First-principles data

- CsMo3O8 (space group P-3m1): r2SCAN+U shear modulus 18 GPa, Young's modulus 44 GPa
- Ag2MgTe2 (space group P-3m1): r2SCAN+rVV10 shear modulus 22 GPa, Young's modulus 59 GPa
- Dy5S7 (space group C2/m): r2SCAN+rVV10 shear modulus 44 GPa, Young's modulus 113 GPa
- Ba3SiO (space group P63/m): r²SCAN shear modulus 15 GPa, Young's modulus 39 GPa
- GdBiV2O8 (space group I-4m2): r²SCAN shear modulus 43 GPa, Young's modulus 116 GPa
- MgZn3O4 (space group P3m1): r²SCAN shear modulus 44 GPa, Young's modulus 120 GPa
- ZnHf2S4 (space group Fd-3m): r²SCAN shear modulus 32 GPa, Young's modulus 87 GPa
- V2RuSi (space group P4122): r²SCAN shear modulus 134 GPa, Young's modulus 340 GPa
- zinc monoarsenide (ZnAs) (space group Pbca): r²SCAN shear modulus 44 GPa, Young's modulus 111 GPa
- Li3MgNiO2F3 (space group P2/m): r²SCAN shear modulus 74 GPa, Young's modulus 182 GPa
- Rb2Mo3O9(SeO3) (space group P31c): r²SCAN shear modulus 20 GPa, Young's modulus 51 GPa
- A15 trivanadium silicide (space group Pm-3n): r²SCAN shear modulus 87 GPa, Young's modulus 228 GPa [experiment: Young's modulus = 213 GPa (ultrasonic)]
- ZnSiSe3 (space group Cm): r2SCAN+rVV10 shear modulus 25 GPa, Young's modulus 62 GPa
- SrThV2O8 (space group Pc): r²SCAN shear modulus 42 GPa, Young's modulus 108 GPa
- Hf5Te4 (space group I4/m): r²SCAN shear modulus 37 GPa, Young's modulus 98 GPa
- VOF (space group P21/m): r2SCAN+U shear modulus 49 GPa, Young's modulus 129 GPa
- strontium peroxide (SrO2) (space group C2/c): r2SCAN+rVV10 shear modulus 29 GPa, Young's modulus 77 GPa
- Na4Ga3Ge3O12Br (space group P-43n): r²SCAN shear modulus 20 GPa, Young's modulus 55 GPa
- Mg3AuGa3 (space group C2/m): r²SCAN shear modulus 22 GPa, Young's modulus 58 GPa
- orthorhombic CrVO4 (space group Cmcm): r²SCAN shear modulus 64 GPa, Young's modulus 160 GPa
- InSn2SbO8 (space group C2/c): r²SCAN shear modulus 85 GPa, Young's modulus 221 GPa
- LiAgGe2Cl6 (space group Pa-3): r²SCAN shear modulus 8 GPa, Young's modulus 20 GPa
- HfZrBe4 (space group P6/mmm): PBEsol shear modulus 105 GPa, Young's modulus 248 GPa
- 4H-silver (space group P63/mmc): r²SCAN shear modulus 27 GPa, Young's modulus 74 GPa [experiment: Ag (fcc, Fm-3m): shear modulus = 30.3 GPa, Young's modulus = 75 GPa]